Calculated properties

Compound	Space group	System	Functional	Result	experimental value
Al6Pt3Rh	P3m1	-	PBE	computed band-gap energy 0.00 eV	-
hexagonal ZnSe	-	(0001)-plane biaxial strain: +3%	PBE	volume 24.5 Å³ per atom	unstrained ZnSe (P63mc): volume = 22.39 Å³/atom (diffraction)